Calculated properties

## Bi2Sb4SeTe8 (space group C2/m)
HSE06+D3(BJ) results
computed minimum direct band gap: 0.462 eV
harmonic average of the effective mass of holes over crystal directions: 0.132 m₀

## InAlP2 (space group I-42d), (110) surface, 6.0 Å film
DFT-HSE06 results
computed minimum direct band gap: 1.405 eV
experiment: Al0.5In0.5P (alloy, F-43m): smallest direct gap 2.69 eV (film, 5 K)

## Cd3ZnS3Te (space group P3m1), (11-20) surface, 4.1 Å film
HISS results
computed minimum direct band gap: 3.788 eV

## trigonal PbSeTeZn (space group P3m1), freestanding sheet, 2-layer-thick film
HSE06+D3 results
computed minimum direct band gap: 1.335 eV
harmonic average of the effective mass of holes over crystal directions: 1.046 m₀

## tetragonal BaO2 (space group I4/mmm), (100) surface, 15.1 Å film
DFT-HSE06 results
computed minimum direct band gap: 3.248 eV

## HfSnS3Se (space group Imm2), (110) surface, 5.2 Å film
DFT-HSE06 results
computed minimum direct band gap: 2.032 eV

## tetragonal CaN2Si (space group I-42d), (110) facet, 7.4 Å thick layer
r2SCAN+D3(BJ)-ATM results
computed minimum direct band gap: 3.117 eV
experiment: bulk CaN2Si (orthorhombic, Pbca): optical gap 4.16 eV (powder, diffuse reflection spectrum)

## tetragonal gold gallium selenide (AuGaSe2) (space group I-42m), (101) facet, 5.1 Å thick layer
HISS results
computed minimum direct band gap: 3.046 eV

## trigonal BGaNP (space group P3m1), (11-20) facet, 7.9 Å thick layer
DFT-HSE06 results
computed minimum direct band gap: 2.182 eV

## Ga4BNP4 (space group Cm)
r2SCAN+D3(BJ)-ATM results
computed minimum direct band gap: 1.084 eV

## tetragonal Cd2P4SiSn (space group I-4), (100) facet, 5.8 Å thick layer
MS1 results
computed minimum direct band gap: 1.268 eV

## monoclinic ordered Hg0.6Zn0.4Te (space group C2), (100) facet, 15.0 Å thick layer
HISS results
computed minimum direct band gap: 1.876 eV

## BiInSb2Se6 (space group Cm)
rVV10 results
computed minimum direct band gap: 0.500 eV

## tetragonal rubidium gold sulfide (RbAuS2) (space group P4/mbm)
mTASK results
computed minimum direct band gap: 2.409 eV

## CoTeI (space group P21/m)
DFT-HSE06 results
computed minimum direct band gap: 1.418 eV
harmonic average of the effective mass of holes over crystal directions: 0.918 m₀

## CsRhSe2 (space group P-3m1), (11-20) surface, 5.8 Å film
HISS results
computed minimum direct band gap: 0.283 eV

## Al2BP3, (100) surface slab, thickness: approx. 7 Å, indexing: ordered cell
HISS results
computed minimum direct band gap: 1.928 eV

## CaCuAs (space group I41md), (110) surface, 7.2 Å film
DFT-HSE06 results
computed minimum direct band gap: 0.955 eV

## BeZn2Se2Te (space group P3m1), (11-20) surface, 4.0 Å film
HSE12s results
computed minimum direct band gap: 3.676 eV

## wolframite-type NbO4Sc
mBEEF results
computed minimum direct band gap: 4.043 eV
experiment: band gap 4.8 eV (monoclinic wolframite-type, powder, UV-vis diffuse reflectance)

## orthorhombic AsPSr2Zn (space group Cmc2_1)
optB88-vdW results
computed minimum direct band gap: 0.481 eV

## cubic CaF6Zr (space group Fm-3m)
r2SCAN+D3(BJ) results
computed minimum direct band gap: 7.719 eV

## Ga5P4Sb (space group I-4), (100) surface, 17.6 Å film
DFT-PBEsol results
computed minimum direct band gap: 1.063 eV

## tetragonal cesium bromide (CsBr2) (space group I4/mmm), (110) facet, 3.4 Å thick layer
DFT-HSE06 results
computed minimum direct band gap: 3.440 eV

## orthorhombic lithium zirconium oxide (Li2ZrO3) (space group Cmmm), (010) facet, 14.2 Å thick layer
DFT-HSE06 results
computed minimum direct band gap: 5.814 eV
experiment: bulk Li2ZrO3 (C2/c): smallest direct gap 5.5 eV (powder, UV-vis diffuse reflectance)

## KHfO3 (space group C2/c), (110) surface, 7.7 Å film
DFT-HSE06 results
computed minimum direct band gap: 4.360 eV

## Pb3CdS2Se2 (space group R-3m), (11-20) surface, 6.2 Å film
DFT-HSE06 results
computed minimum direct band gap: 1.094 eV

## rhombohedral barium bismuth iodide (Ba2BiI) (space group R-3m)
DFT-HSE06 results
computed minimum direct band gap: 1.559 eV
harmonic average of the effective mass of holes over crystal directions: 0.561 m₀

## rhombohedral cesium zinc arsenide (Cs4ZnAs2) (space group R-3m), (11-20) facet, 12.3 Å thick layer
DFT-HSE06 results
computed minimum direct band gap: 0.979 eV

## InGa2AsSb2 (space group Cm), (010) surface, 8.6 Å film
DFT-r2SCAN results
computed minimum direct band gap: 1.113 eV

## monoclinic InS2SbSe (space group P2_1/m), freestanding sheet, 2-layer-thick film
HSEsol results
computed minimum direct band gap: 2.097 eV

## rhombohedral tin zirconium bromide (SnZrBr6) (space group R-3)
DFT-PBEsol results
computed minimum direct band gap: 1.773 eV